perovskite TaKO3
functional: r2SCAN, harmonic
lowest zone-center optical phonon frequency from r2SCAN (imaginary modes shown as negative): -19 cm⁻¹
maximum Γ-point phonon frequency ω_max (r²SCAN, no non-analytic term correction): 531 cm⁻¹
r2SCAN frequency of the softest cell-doubling mode (imaginary shown as negative): 42 cm⁻¹
wavenumber of the largest imaginary mode at the r²SCAN level (written as negative, 0 if absent): -19 cm⁻¹
r²SCAN maximum phonon frequency ω_max: 929 cm⁻¹
r2SCAN octahedral tilt mode frequency (negative if imaginary): 159 cm⁻¹
observed: highest zone-centre phonon = 543 cm⁻¹ (powder, 300 K, infrared reflectivity)

osmium boride (OsB) in P-6m2, hexagonal
functional: r2SCAN, harmonic
lowest zone-center optical phonon frequency from r2SCAN (imaginary modes shown as negative): 568 cm⁻¹
maximum Γ-point phonon frequency ω_max (r²SCAN, no non-analytic term correction): 585 cm⁻¹
r2SCAN frequency of the softest cell-doubling mode (imaginary shown as negative): 130 cm⁻¹
wavenumber of the largest imaginary mode at the r²SCAN level (written as negative, 0 if absent): 0 cm⁻¹
r²SCAN maximum phonon frequency ω_max: 761 cm⁻¹
first moment of the normalized r2SCAN phonon density of states: 388 cm⁻¹

Li2SiO3 in Cmc21, orthorhombic
functional: r2SCAN, harmonic
lowest zone-center optical phonon frequency from r2SCAN (imaginary modes shown as negative): 210 cm⁻¹
maximum Γ-point phonon frequency ω_max (r²SCAN, no non-analytic term correction): 1036 cm⁻¹
r2SCAN frequency of the softest cell-doubling mode (imaginary shown as negative): 119 cm⁻¹
wavenumber of the largest imaginary mode at the r²SCAN level (written as negative, 0 if absent): 0 cm⁻¹
r²SCAN maximum phonon frequency ω_max: 1147 cm⁻¹
first moment of the normalized r2SCAN phonon density of states: 488 cm⁻¹

PdSi12As6 in R-3, rhombohedral, element: Pd
functional: r2SCAN, harmonic
lowest zone-center optical phonon frequency from r2SCAN (imaginary modes shown as negative): 45 cm⁻¹
maximum Γ-point phonon frequency ω_max (r²SCAN, no non-analytic term correction): 526 cm⁻¹
r2SCAN frequency of the softest cell-doubling mode (imaginary shown as negative): 21 cm⁻¹
wavenumber of the largest imaginary mode at the r²SCAN level (written as negative, 0 if absent): 0 cm⁻¹
r²SCAN maximum phonon frequency ω_max: 526 cm⁻¹
first moment of the normalized r2SCAN phonon density of states: 264 cm⁻¹